PBEsol gives a (100)-oriented TiNbO4 surface (No. 119) (t_film = 3.9 Å) a density of states within about 0.2 eV of the Fermi energy of 0.425 states/eV per atom.
PBE+D3(BJ) gives 2H-TaS2 an a of 3.301 Å, a unit-cell parameter c of 12.04 Å, a mass per unit volume of 7.168 g/cm³, a mean nearest-neighbour distance of 2.467 Å and a mean spacing of neighbouring layers of 6.017 Å. When it is measured, a = 3.316, c = 12.07 Å and the density is 6.86 g/cm³ (hexagonal).
LDA predicts that cubic double perovskite Ba2CaOsO6 has an a of 8.236 Å. In experiments on Ba2CaOsO6 (Fm-3m), a = 8.346 Å (B-site ordered cubic double perovskite, powder, 3.5 K, Rietveld refinement).
r2SCAN predicts that a (001)-oriented MgO surface (t_film = 6.3 Å) has a surface energy of 1.10 J/m2. In the lab, the (001) surface of MgO (Fm-3m) shows a surface energy of 1.2 J/m² ((001) face, extrapolated to 0 K, cleavage or contact angle).
revPBE predicts that a sheet of Hf2ZrS4Te2 (C2/m) (2 layers) has an ionisation energy of 5.43 eV.
PBE gives a (110)-oriented GaAs surface (t_film = 8.1 Å) a surface energy of 0.56 J/m2. When the (110) surface of GaAs (F-43m) is measured, the surface energy is 0.76 J/m² ((110) face, fracture surface energy).
PBE predicts that a (001)-oriented Fe surface (No. 225) (t_film = 13.6 Å) (remark: doubtful) has a net magnetization of 1.21 Bohr magnetons per atom.
PBEsol gives In6AlGaN8 (No. 8) (remark: doubtful: it includes the strain energy of another functional's geometry) an alloy formation enthalpy from the Pm parent compounds In3GaN4 and In3AlN4 of 0.237 meV atom⁻¹.
r2SCAN gives substitutional tantalum on the hafnium site (TaHf) in HfZrC (No. 31) (on 1 of 8 sublattice sites) a density of states within about 0.4 eV of the Fermi energy of 0.544 states/eV per atom.
AM05 predicts that MnNi2Pd3Ge3 (No. 38) has a cell volume per atom of 13.7 Å³/atom.
MACE-MPA-0 (machine-learned potential) predicts that substitutional antimony on the selenium site (SbSe) in β-AuSe (on 1 of 18 sublattice sites) (remark: doubtful: it includes the strain energy of another functional's geometry) has a substitutional energy of 0.61 eV.
PBEsol gives Mg2Zn3CdO6 (Cm) a reciprocal of the direction-averaged inverse hole effective mass of 0.627 m_0 and an alloy formation enthalpy from the Cm parent compounds MgZn2O3 and MgCd2O3 of 11.54 meV atom⁻¹.
PET-OMAD-S (machine-learned potential) predicts that a neutral vacancy on the germanium sublattice (VGe) in Si3GeSn2 (No. 156) (24-atom cell, chemical potentials of the pure elements) has a formation energy E_f of 2.31 eV.
MACE-MPA-0+D3(BJ) (machine-learned potential) gives 4H-SnS2 an E_form of -0.56 eV atom⁻¹. As measured, SnS2 (berndtite, P-3m1) has a formation enthalpy of -40 kcal/mol.
r²SCAN+D3(BJ) predicts that 1T-TiTe2 has a density of states within about 0.2 eV of the Fermi energy of 0.419 states/eV per atom and an average Fermi velocity of 4.051 10⁵ m/s.
PBEsol gives MgW (No. 65) (biaxially strained by -1% in the (010) plane) a density of states within about 0.4 eV of the Fermi energy of 0.574 states/eV per atom.